Simulation summary

Formula & Symmetry & System & Functional & Remark & Result & experiment \\
\hline
Al1 Re4 W1 & F-43m, no. 216 & - & DFT (r2SCAN) & - & Poisson's ratio (Voigt–Reuss–Hill average) 0.403; polycrystalline longitudinal sound velocity 4.742 km/s; transverse wave speed cT in a polycrystalline solid 1.913 km/s; Debye temperature from elastic constants 257.4 K & - \\
Fe2 Ga1 Mn4 Pb1 & P-4m2, no. 115 & - & SevenNet-l3i5 (machine-learned potential) & not the ground state; doubtful: it relaxed to a cell whose proportions differ from the given one's by over 8% & ΔHf 0.21 eV/atom & - \\
NaCl-type HgO & - & - & DFT-PBEsol & - & mean atomic volume 14.2 Å^3/atom & HgO (Imm2): volume = 16.13 Å³/atom (diffraction) \\
C1 Cd1 F1 K1 O3 & P-6m2, no. 187 & - & HSE06@PBE & - & calculated band gap 3.75 eV & optical gap = 5.46 eV (powder, UV-vis diffuse reflectance) \\
F6 Ir1 Na2 & P-31m, no. 162 & biaxial ε∥ = +1%, (0001) plane & r2SCAN+rVV10 & - & net magnetization 0.11 μB per atom & - \\
MnReB8 & P2/m & - & SCAN+rVV10 & - & mean density of states in a window of roughly ±0.2 eV centred on EF 0.203 states/eV per atom; spin polarisation of the electronic states near the Fermi level -0.77 %; maximum site-projected spin moment 0.863 μB & - \\
Ti2FePt9 & P4/mmm & - & DFT-PBEsol & not the ground state & bulk modulus 264 GPa & - \\
Ta2NbIr3Al3 & Amm2 & - & optB88-vdW & doubtful: it includes the strain energy of another functional's geometry & ΔHf -0.67 eV/atom & - \\
Y4PdO7 & C2/m & - & DFT-PBEsol & doubtful & me* 0.56 m_e & - \\
Ge1 Hf1 O10 Zr3 & R3m, no. 160 & - & DFT-PBEsol & - & me* 3.32 m_e & - \\
Co3 Fe1 Si2 & C2/m, no. 12 & under an applied pressure of 2.5 GPa & DFT-PBEsol & - & mean density of states in a window of roughly ±0.2 eV centred on EF 0.902 states/eV per atom; spin polarisation of the electronic states near the Fermi level -36.30 %; maximum site-projected spin moment 2.405 μB & - \\
C2H6Zn & P21/c, no. 14 & under an applied pressure of 8 GPa & r2SCAN+rVV10 & - & calculated band gap 4.09 eV & - \\
NaLiPb2S3 & Cm & - & hybrid DFT (HSE06) & doubtful & hole effective mass mh* harmonically averaged over directions 1.464 m_e & - \\
C8 Co1 Ru3 Sc4 & I-42m, no. 121 & under an applied pressure of 6 GPa & vdW-DF3-opt1 & - & mean density of states in a window of roughly ±0.4 eV centred on EF 0.423 states/eV per atom & - \\
C8H8OSe2 & P-1, no. 2 & under an applied pressure of 0.5 GPa & rVV10 & doubtful: the cell isn't fully relaxed & hole effective mass mh* harmonically averaged over directions 2.184 m_e & - \\
BaIn2O4 & R-3m & +5.4% shear strain between [1-100] and [11-20] & mTASK & - & calculated band gap 2.53 eV & unstrained BaIn2O4 (monoclinic, P21/c): band gap = 2.8 eV (powder, diffuse reflectance) \\
SnGe10C3 & Imm2 & - & DFT (r2SCAN) & - & unit cell dimension a 3.612 Å; lattice parameter b 3.848 Å; cell length c 37.92 Å; theoretical density 5.552 g/cc; average distance from each atom to its closest neighbor 2.254 Å & - \\
Cu1 Ni1 Pd2 Sn4 & C2/m, no. 12 & -2.4% uniaxial deformation along [001] & PET-MAD-S 1.6 (machine-learned potential) & - & mean atomic volume 18.8 Å^3/atom & - \\
Np1 Sn3 & Pm-3m, no. 221 & biaxial ε∥ = +4.5%, (001) plane & DFT-PBEsol & - & mean density of states in a window of roughly ±0.4 eV centred on EF 1.718 states/eV per atom; maximum site-projected spin moment 3.858 μB; energy relative to the unstrained structure 28.01 meV per atom; mean biaxial stress (tension positive) 3.741 GPa & unstrained Np1 Sn3 (AuCu3 type, Pm-3m): ordered moment = 0.29 μB (for Np, from Mössbauer effect, not neutrons) \\
Ir1 Ni3 Ti4 & R-3m, no. 166 & biaxial ε∥ = -0.8%, (0001) plane & PET-OMat-S (machine-learned potential) & - & energy relative to the unstrained structure 1.357 meV per atom; mean biaxial stress (tension positive) -1.956 GPa & - \\
As1 Cs1 Na2 & Fm-3m, no. 225 & - & QSGW & - & calculated band gap 2.12 eV & - \\
Ge1 Mg1 Mn2 O6 & R3, no. 146 & - & OFR2 & - & net magnetization 0.20 μB per atom & - \\
Fe1 In3 & P42/mnm, no. 136 & constrained to the RuIn3 lattice & SevenNet-0 (machine-learned potential) & - & single-crystal elastic constant C44 12.74 GPa; Poisson's ratio (Voigt–Reuss–Hill average) 0.371; polycrystalline longitudinal sound velocity 2.392 km/s; transverse wave speed cT in a polycrystalline solid 1.083 km/s; Debye temperature from elastic constants 127.4 K & - \\
Cd1 Mg2 S2 Te1 & Cmc21, no. 36 & biaxial ε∥ = +4.5%, (001) plane & hybrid DFT (HSE06) & - & unit cell dimension a 13.36 Å; lattice parameter b 7.613 Å; cell length c 6.554 Å; theoretical density 3.515 g/cc; average distance from each atom to its closest neighbor 2.562 Å; shortest Te–X distance (X in the first shell) 2.847 Å & - \\
C15 ScNi2 & - & - & r2SCAN+rVV10 & - & mean atomic volume 13.2 Å^3/atom & volume = 13.84 Å³/atom (diffraction) \\
Br3 I3 K2 S1 & Fmm2, no. 42 & - & DFT (r2SCAN) & - & ΔHf -0.89 eV/atom & - \\
Al1 In1 Mg6 & P4/mmm, no. 123 & - & PET-OMAD-S (machine-learned potential) & - & lowest optical phonon frequency at Γ (imaginary shown as negative) 89.88 1/cm & - \\
CdPbHg4Se2Te4 & C2 & - & hybrid DFT (HSE06) & - & mean distance d_avg of the 4 nearest atoms from the Pb site 3.165 Å & - \\
C3 Ge2 Pb1 Si4 & Imm2, no. 44 & - & rev-vdW-DF2 & - & ΔHf 0.26 eV/atom & - \\
Ca3 O7 V2 & I4/mmm, no. 139 & - & PET-OMat-S (machine-learned potential) & - & mean atomic volume 12.1 Å^3/atom & - \\
As1 Ba1 Hf1 O8 P1 & Cm, no. 8 & biaxial ε∥ = +2.4%, (100) plane & DFT (r2SCAN) & - & calculated band gap 5.04 eV & - \\
Pb3 Ti5 & P63/mcm, no. 193 & - & DFT (r2SCAN) & - & mean atomic volume 20.0 Å^3/atom & - \\